DFT results

| compound | symmetry | system | functional | remark | V/N [Å^3/atom] | experimental value |
|---|---|---|---|---|---|---|
| BaMgAgGa2 | F222, orthorhombic | - | r²SCAN | - | 24.3 | - |
| CoCu2Al4 | C2/m, monoclinic | +1% biaxial strain parallel to (001) | HSE06 | - | 13.6 | - |
| ordered Sc0.6Ga0.4N | I-4m2, tetragonal | -3.6% biaxial strain parallel to (001) | PET-MAD-S 1.6+D3(BJ) (machine-learned potential) | - | 12.6 | - |
| Ni3Si | Pm-3m | +1% biaxial strain in the (110) plane | MACE-MPA-0 (machine-learned potential) | - | 10.9 | - |
| Sc8C2N2Se3S | C2/m, monoclinic | -1.5% biaxial strain parallel to (001) | SevenNet-l3i5 (machine-learned potential) | - | 15.5 | - |
| CoGa2O6 | Pnnm | - | r²SCAN | - | 10.2 | - |
| La2BiAs | P4/mmm, tetragonal | under 1 GPa pressure | AM05 | - | 31.6 | - |
| CuTi2Sb3 | P-4m2, tetragonal | - | r²SCAN | - | 19.8 | volume = 22.18 Å³/atom (diffraction) |
| EuOsGa3 | Pm-3m, cubic | - | PBE+U | - | 18.9 | - |
| BaOsFeO6 | P-31m | - | SevenNet-l3i5 (machine-learned potential) | - | 15.4 | - |
| Ne | Fm-3m | - | r2SCAN+D3(BJ) | doubtful: two programs disagree under rVV10 | 17.3 | - |
| Li2YScSe4 | P2/m, monoclinic | - | PBEsol | - | 21.1 | - |
| WOBrCl3 | P1, triclinic | - | rev-vdW-DF2 | - | 24.0 | - |
| CsBaBi | P4/nmm, tetragonal | under 3 GPa pressure | SG4 | - | 44.0 | - |
| Mg3Hg2S5 | I-4m2 | - | r²SCAN | - | 23.9 | - |
| Zr3Ru2Fe | P4/mmm, tetragonal | under 12 GPa pressure | PBEsol | - | 15.5 | - |